DFT-PBEsol predicts that BaZn₂Al₂ (P4/mmm) has an elastic constant C33 of 96.45 GPa, an elastic constant C44 of 53.64 GPa, a direction-averaged ωp of 5.095 eV, a ħω_p,ab of 5.456 eV, a bare c-axis plasma frequency ωp,c of 4.282 eV and a mean ρ0 × λ over crystal directions of 14.62 10⁻¹⁶ Ω m².
N12 gives Cu₅Sn (C2/m) a V/N of 13.3 Å3/atom.
DFT-PBEsol predicts that RbAlSe₂ (I4/mcm) has a static relative permittivity of 7.8.
DFT-r2SCAN predicts that Hf₂N₂S (P-3m1) (+2.25% uniaxial strain parallel to [0001]) has a V/N of 14.3 Å3/atom.
SevenNet-0 (machine-learned potential) predicts that Y2Ni2Te (P-6m2) (+2% biaxial strain in the (0001) plane, other dimensions held) (remark: without LO-TO splitting) has an ω_max(Γ) of 152 cm^-1.
M06-2X predicts that tellurobismuthite (bismuth telluride) (at p = 1.5 GPa) has a calculated direct band gap of 3.130 eV. When Bi2Te3 (R-3m) at ambient pressure is measured, the smallest direct gap is 0.18 eV.
DFT-r2SCAN gives ErMo₅ (P4/mmm) a net magnetization of 0.49 μ_B/atom.
HSE06+D3(BJ) predicts that GaTe (gallium telluride) (R-3m) has a calculated direct band gap of 1.250 eV. Measurements on GaTe (P63/mmc) find a smallest direct gap of 1.45 eV (film, optical transmission).
revM11 predicts that MgZnO₂ (P4/nmm) has a calculated direct band gap of 10.82 eV. Measurements on MgZnO2 (alloy, P63mc) find a band gap of 4.5 eV (film).
DFT-PBEsol gives TiTaN (P4/mmm) a room-temperature resistivity of 18.1 μΩ-cm.
DFT-PBEsol predicts that B₂NP (P-4m2) has an elastic constant C13 of 126.2 GPa, an elastic constant C33 of 477.6 GPa, an elastic constant C44 of 238.7 GPa, a Hill-averaged Poisson ratio of 0.157, an empirically estimated Vickers hardness of 31.95 GPa and a speed of sound (longitudinal, polycrystalline) of 12.66 km/s.
DFT-PBEsol gives TiW₂C₂ (Immm) a V/N of 11.5 Å3/atom.
GW (G0W0 from LDA) gives CdI2-type hafnium disulfide (-4.5% uniaxial deformation along [11-20], cell otherwise fixed) a calculated Eg of 1.52 eV. In experiments on HfS2 (P-3m1), the band gap is 1.96 eV (n-type).
DFT-PBEsol gives SrCuP (P6₃/mmc) (at the lattice parameters of BaCuP) (remark: without LO-TO splitting) an ω_max(Γ) of 228 cm^-1.
PET-OMAD-S (machine-learned potential) predicts that Na₂Pb₂S₃ (C2/m) has a min. optical phonon freq. at Γ (imag. as negative) of 40.33 cm^-1.
mBEEF gives RbAlTe₂ (C2/c) (remark: doubtful: it relaxed to a cell whose proportions differ from the given one's by over 8%) a V/N of 41.4 Å3/atom.